DFT results

[HSE] SrTiO3 (P21/m), (11-1) surface, ending in O over 2 O, from the bulk band edges: ionization potential = 7.16 eV [measured: SrTiO3 (cubic perovskite, Pm-3m): ionisation energy = 7.5 eV ((001) face, photoelectron spectroscopy)]
[HSE] LiSiB6 (Cmce), (010) surface, ending in Li over Si, from the bulk band edges: ionization potential = 6.31 eV